Computed values

Formula; Space group; Case; Functional; Remark; Result; measured
Co5Si2; P-3m1; -; DFT (r2SCAN); -; formation energy -0.17 eV per atom; -
WCrO₃; R3̄; -; r2SCAN+U; -; "strain at the best match to Ni(111) that keeps its symmetry 3.7 %; smallest cell that fits Ni(111) within 2% 141 Å²; strain at the best simple match to Ni(111) that keeps its symmetry 3.7 %; strain at the best simple match to Ni(111) 3.7 %"; -
Fe₂RaAsP; I4mm; -; DFT (r2SCAN); -; "largest atomic moment 2.79 μB; magnetisation 0.00 T; size of the spin polarisation at Fermi level 0.0 %; lead of parallel spins over the best other order -319 meV per magnetic atom"; -
MnCsCl₃; R3̄m; -; r2SCAN+U; -; "density 3.43 g/cm³; energy above competing phases -23 meV/atom"; density = 3.48 g/cm³ (MnCsCl3 I (rhombohedral, 9-layer), immersion)
SrZnC₂O₆; P4̄n2; -; r2SCAN, of the electrons alone; -; "refractive index 1.604; birefringence 0.199"; -
AlMn; Pnma; -; DFT (r2SCAN); -; "density 4.87 g/cm³; energy above competing phases 44 meV/atom; cohesive energy 3.69 eV/atom; states at Fermi level 0.42 per eV per atom"; AlMn (τ (L1_0), P4/mmm): density = 5.2 g/cm³
AlBeMn₂; Fm3̄m; -; DFT (r2SCAN); -; volume 12.4 Å³ per atom; -
BaYMgO₅B; P4bm; -; DFT (r2SCAN); -; "strain at the best match to Si(001) that keeps its symmetry 1.8 %; smallest cell that fits Si(001) within 2% 30 Å²; strain at the best simple match to Si(001) that keeps its symmetry 1.8 %; strain at the best simple match to Si(001) 1.8 %"; -
MnLaSiF; P4/nmm; -; DFT (r2SCAN); -; "strain at the best match to Fe(001) that keeps its symmetry 0.1 %; smallest cell that fits Fe(001) within 2% 16 Å²; strain at the best simple match to Fe(001) that keeps its symmetry 0.1 %; strain at the best simple match to Fe(001) 0.1 %"; -
CaZnOSe; P63mc; -; DFT (r2SCAN); -; calculated band gap 2.72 eV; -
Fe₂BaP₂; I4/mmm; -; DFT (r2SCAN); -; "largest atomic moment 2.55 μB; magnetisation 0.00 T; size of the spin polarisation at Fermi level 0.0 %; lead of parallel spins over the best other order -205 meV per magnetic atom"; -
Ca₂NBr; R3̄m; -; DFT (r2SCAN); -; energy given off on taking up solid Mg 0.00 eV per atom; -
Mn₂La₂Si₂O; P4₂/nmc; -; DFT (r2SCAN); -; calculated band gap 0.00 eV; -
T′-phase CuLa₂O₄; -; -; DFT (r2SCAN); -; "density 6.69 g/cm³; energy above competing phases -9 meV/atom; cohesive energy 6.18 eV/atom"; CuLa2O4 (Cmce): density = 7.03 g/cm³ (single crystal, annealed in N2)
GaNi₄Mn₃; P4/mmm; -; DFT (r2SCAN); -; volume 12.3 Å³ per atom; -
AlPO₄; I4̄; -; DFT (r2SCAN); -; volume 15.3 Å³ per atom; volume = 12.94 Å³/atom (diffraction)
FeCsF₄; P4/mmm; -; r2SCAN+U; -; net magnetic moment 0.00 μB per atom; -
ThMnSiO; P4/nmm; -; DFT (r2SCAN); -; "density 7.96 g/cm³; energy above competing phases 80 meV/atom; cohesive energy 6.06 eV/atom; states at Fermi level 0.09 per eV per atom"; -
CrCuO₂; R3̄m; -; PBE+U; -; calculated band gap 1.70 eV; band gap = 3.2 eV
PdMnTe; F4̄3m; -; DFT (r2SCAN); -; "largest atomic moment 4.36 μB; magnetisation 0.00 T; size of the spin polarisation at Fermi level 0.0 %; lead of parallel spins over the best other order -15 meV per magnetic atom"; -
cubic perovskite TcSrO₃; -; kelvin: 600; PBEsol+DMFT on the frontier bands at 600 K, paramagnetic; -; "paramagnet's gap by DMFT on the frontier bands 1.6 eV; paramagnet's lasting local moment along one axis by DMFT on the frontier bands 2.9 μB; instantaneous local moment along one axis by DMFT on the frontier bands 2.9 μB"; -
AlBa₂F₇; P4₂/m; -; DFT (r2SCAN); without LO-TO splitting; highest zone-center phonon frequency 649 cm⁻¹; -
Sc2CBr; P63/mmc; -; DFT (r2SCAN); -; formation energy -1.11 eV per atom; -
LiNbO3-type GaFeO₃; R3c; -; r2SCAN+U; -; strain at the best match to Co(0001) that keeps its symmetry 1.8 %; -